DFT results

Q: What does DFT (PBEsol) give for BaSrNb2O6 in Fm-3m (at a pressure of 7.5 GPa)?
A: The lowest zone-centre optic mode frequency (negative when imaginary) is 54.98 cm^-1.

Q: What does LDA+U give for Cu2ZnSiSe2Te2 in Fmm2 (ε_[001] = +1%, uniaxial)?
A: The volume is 23 Å^3/atom.

Q: What does TASK give for AlB2P2As in I-4m2?
A: The calculated band gap Eg is 1.2 eV.

Task: estimate the PET-OMat-S (machine-learned potential) result for Sc4Al3N7 in R-3m.
Answer: C44 146.1 GPa, ν_VRH 0.215, longitudinal sound velocity vl (polycrystalline) 10.04 km/s, transverse elastic wave velocity in the polycrystal 6.051 km/s and elastic Debye temperature θD 918.4 K

Task: estimate the DFT (PBEsol) result for KBaSb in F-43m.
Answer: ν_VRH 0.297, longitudinal sound velocity vl (polycrystalline) 3.040 km/s, transverse elastic wave velocity in the polycrystal 1.634 km/s and elastic Debye temperature θD 152.8 K

Q: What does HSEsol give for Co2FeSi in Fm-3m (ε_[001] = -1.2%, uniaxial)?
A: The DOS near EF (about ±0.2 eV) is 0.113 states/eV per atom, the spin polarization near the Fermi level is 100 %, the highest spin magnetic moment among all atomic sites is 3.290 μ_B, the energy difference ΔE with respect to the unstrained lattice is 1.431 meV atom⁻¹ and the σ (uniaxial, tension positive) is -3.528 GPa.
Experimentally, unstrained Co2FeSi (L2_1 full Heusler, Fm-3m) has an ordered moment of 2.6 μB (for Fe, 300 K, XMCD at L2).

Q: What does PET-OMat-S (machine-learned potential) give for GeSi2 in Imma (at a pressure of 2 GPa)?
A: The volume is 21 Å^3/atom.

Task: estimate the PET-MAD-S 1.6 (machine-learned potential) result for YHfSb in P4/nmm.
Answer: E_form -0.9 eV per atom

Task: estimate the WC result for CrRu3 in Pm-3m.
Answer: volume 13 Å^3/atom

Q: What does Stillinger-Weber (force field) give for zinc-blende CdS?
A: The volume is 25 Å^3/atom.
Experiment gives it a volume of 24.81 Å³/atom (diffraction).

Q: What does DFT-LDA give for AlS in P63/mmc (lattice parameters set to GaS values)?
A: The lowest zone-centre optic mode frequency (negative when imaginary) is 37.69 cm^-1.

Task: estimate the r2SCAN meta-GGA result for Sc2Ru2Al in Immm.
Answer: lowest zone-centre optic mode frequency (negative when imaginary) 115.1 cm^-1

Q: What does HSE06+D3(BJ) give for ZnCdAl2Br8 in P1 (lattice parameters set to ZnCdAl2Cl8 values)?
A: The lowest zone-centre optic mode frequency (negative when imaginary) is 34.38 cm^-1.

Task: estimate the r2SCAN+D3(BJ) result for InGaSSe in R3m (under biaxial strain of -1% in the (0001) plane).
Answer: (0001) out-of-plane strain 0.542 %

Task: estimate the DFT (PBEsol) result for Li2ZnGeSe4 in Pc.
Answer: static dielectric constant κ 9

Q: What does DD-RSH-CAM give for BiAlF6 in R-3 (lattice parameters set to BiGaF6 values)?
A: The calculated band gap Eg is 10.1 eV.